HSE12 gives a slab model of the (10-10) surface of Cu1 Pt2 Si2 Sr1 (film thickness ~11 Å, plane indexed on the ordered lattice, Co replacing the outermost Pt atoms) a calculated band-gap energy of 0.0 eV.
HSE06+D3 gives a free-standing 2D crystal of H2 O6 P2 Zr1 in P-3 (N = 2 layers) a calculated smallest valence-to-conduction band gap at the same k-point of 6.259 eV and a reciprocal of the direction-averaged inverse hole effective mass of 1.489 m_e.
DFT (PBEsol) gives BeAg2SnS4 in I-42m (remark: doubtful: the gap is so narrow that the bands may be inverted) a me* of 0.09 m_e.
Experiment gives Ca3 N2 (hexagonal) a formation enthalpy of -432 kJ/mol. hybrid DFT (HSE06) predicts that Ca3 N2 in R-3c has a formation energy of -0.7 eV atom⁻¹.
MVS predicts that a (001)-oriented Se8 Si1 Ta4 surface in F-43m (10.3 Å thick film) has a calculated band-gap energy of 0.5 eV.
DFT (PBEsol) gives a (10-10)-oriented F6 Ge1 K2 Mn1 surface in R-3 (3.5 Å thick film) an IP of 4.5 eV.
DFT (r2SCAN) gives the (101) surface of V5Si3 in I4/mcm (10.4 Å film) a DOS near EF (about ±0.2 eV) of 0.661 states/eV per atom.
DFT (PBEsol) gives MnFe5Ni in R3m (remark: doubtful) a formation energy of 0.0 eV atom⁻¹.
DFT (r2SCAN) predicts that the (11-20) surface of SrMnTeO6 in P312 (5.1 Å film) has a largest on-site spin moment of 2.332 μB.
DFT (PBEsol) gives ordered Sr₁.₅Ca₀.₅Zn in P4mm (remark: without LO-TO splitting) a highest phonon wavenumber at q = 0 (without LO–TO splitting) of 152 cm-1.
Experiment gives Ti3Sb (Pm-3n) a volume of 17.76 Å³/atom (diffraction). PET-OMat-S (machine-learned potential) gives Ti3Sb in Pm-3m a V/N of 18 Å³ per atom.
PET-MAD-S 1.6 (machine-learned potential) predicts that Fr3Ag3Sb2 in R-3m has a GH of 4.63 GPa, an isotropic Young's modulus in the Voigt–Reuss–Hill (VRH) scheme of 12.64 GPa, an elastic stiffness coefficient c11 of 22.98 GPa, an elastic stiffness coefficient c12 of 9.93 GPa, an elastic stiffness coefficient c13 of 10.94 GPa and an elastic stiffness coefficient c33 of 32.81 GPa.